ReFe2Ni [P4/mmm, tetragonal], under an applied pressure of 2.5 GPa by mBEEF (remark: doubtful) -> average volume per atom 11.3 Å3/atom
KNa2TlBr3Cl [Pm, monoclinic] by HSE03 -> average volume per atom 31.0 Å3/atom
Al2Ga2PAsSb2 [Amm2, orthorhombic] by TM (remark: doubtful: the cell isn't fully relaxed) -> average volume per atom 24.8 Å3/atom
NiZrF6 [Fm-3m], -1.5% biaxial strain in the (001) plane by AM05 -> average volume per atom 15.6 Å3/atom
Ca5NbO6 [C2/m, monoclinic] by DFT-HSE06 -> average volume per atom 13.1 Å3/atom
ZrTiC [C2/m] by DFT-PBEsol -> average volume per atom 14.8 Å3/atom
Rb4Au4Se2TeS [Imm2, orthorhombic] by DFT (LDA) -> average volume per atom 30.1 Å3/atom
Ta2Li [P21/m], at 10 GPa by DFT (LDA) -> average volume per atom 15.1 Å3/atom
CoZn3Te4 [P-42m, tetragonal] by DFT-PBEsol -> average volume per atom 26.9 Å3/atom
wurtzite InAs [P63mc], -3% biaxial strain in the (0001) plane by GFN1-xTB (tight binding) -> average volume per atom 27.1 Å3/atom; vs experiment: unstrained InAs (F-43m): volume = 27.79 Å³/atom (diffraction)
Pb2MgS3 [P-3m1] by PET-OMat-S (machine-learned potential) -> average volume per atom 23.9 Å3/atom
Ba2PbSrO4 [Cmmm, orthorhombic] by DFT (LDA) -> average volume per atom 18.4 Å3/atom
Al2Te3 (aluminum telluride) [I41md, tetragonal] by DFT (LDA) -> average volume per atom 33.5 Å3/atom
Cu2ZnSnS4 (CZTS) [I-4, tetragonal], +1.2% (001) biaxial strain by PET-OMat-S (machine-learned potential) -> average volume per atom 20.5 Å3/atom; vs experiment: unstrained Cu2ZnSnS4 (I-4): volume = 20.02 Å³/atom (293 K, diffraction)
RbGeAs [P3m1, trigonal] by DFT-PBEsol -> average volume per atom 28.4 Å3/atom
RbInO2 [R-3m, rhombohedral], +3% [0001] uniaxial strain by DFT-r2SCAN -> average volume per atom 15.9 Å3/atom
Cu2AuIn [P4/mmm] by DFT-HSE06 -> average volume per atom 15.7 Å3/atom
In3As2 [R-3m, rhombohedral] by DFT-r2SCAN -> average volume per atom 24.3 Å3/atom
CdZn2S3 [I-4m2], +1.5% biaxial strain in the (001) plane by PET-MAD-S 1.6 (machine-learned potential) -> average volume per atom 21.6 Å3/atom
manganese aluminum boride MAB phase by DFT-r2SCAN -> average volume per atom 8.9 Å3/atom; vs experiment: volume = 9.35 Å³/atom (diffraction)
Sr2Mg2SiGe [P4mm, tetragonal] by DFT-PBEsol -> average volume per atom 25.4 Å3/atom
ullmannite-type IrSbSe by N12 -> average volume per atom 19.5 Å3/atom
Sc2SnN3 [Immm, orthorhombic] by DFT-r2SCAN -> average volume per atom 12.3 Å3/atom
CdZn5S4Se2 [P3m1] by WC -> average volume per atom 21.1 Å3/atom